We ran HSE06 on rhombohedral CaLa2VO6 (#148) and found that its calculated energy band gap is 2.8 eV. When orthorhombic Nb5Ga (#65) is calculated with HSE06, the calculated energy band gap is 0.0 eV. When monoclinic Au2Ga2SeTe3 (#5) is calculated with HSE06, the calculated energy band gap is 0.2 eV. We ran HISS on tetragonal Ti3Pd5 (#123) and found that its calculated energy band gap is 0.0 eV. We ran rVV10 on Y2H2SeS3 (Pm) and found that its calculated energy band gap is 1.9 eV. When CdSnO3 (P21/m) (-2.25% uniaxial strain along [010]) is calculated with HSE12, the calculated energy band gap is 2.9 eV. Measurements on unstrained CdSnO3 (Pnma) find a band gap of 3.0 eV (powder). We ran GGA-PBEsol on rhombohedral GdYIr3Ga (#160) (at 12 GPa) and found that its calculated energy band gap is 0.0 eV. We ran TM on orthorhombic Ga2B4N3P3 (#21) (on the lattice of Al2B4N3P3) and found that its calculated energy band gap is 0.4 eV. When 2H-WTe2 (P63/mmc) (+1.6% biaxial strain in the (0001) plane) is calculated with HSE06, the calculated energy band gap is 1.1 eV. Measurements on WTe2 (1T') find a band gap of 0.06 eV (monolayer, film, epitaxial, approximate, spin-orbit gap, STS and ARPES). We ran MVS on trigonal ScInGaN3 (#156) and found that its calculated energy band gap is 2.3 eV. We ran HSE12s on hexagonal Ir2Cu3Al3 (#189) and found that its calculated energy band gap is 0.0 eV. When rock-salt MgSe (Fm-3m) (at 4.5 GPa) is calculated with TASK, the calculated energy band gap is 4.2 eV. When MgSe (zinc blende, F-43m) at ambient pressure is measured, the band gap is 4.05 eV (300 K). When trigonal MgHg2Zn3Te6 (#156) is calculated with r2SCANh, the calculated energy band gap is 1.3 eV. We ran r²SCAN on trigonal Ti2Mo2S5Se3 (#156) (+1.12% shear strain between [11-20] and [1-100]) and found that its calculated energy band gap is 0.0 eV. When cubic Nb6RuSn (#200) is calculated with HSE06, the calculated energy band gap is 0.0 eV. When tetragonal V3Ni2 (#139) (+1% uniaxial strain along [001]) is calculated with HSE06, the calculated energy band gap is 0.0 eV.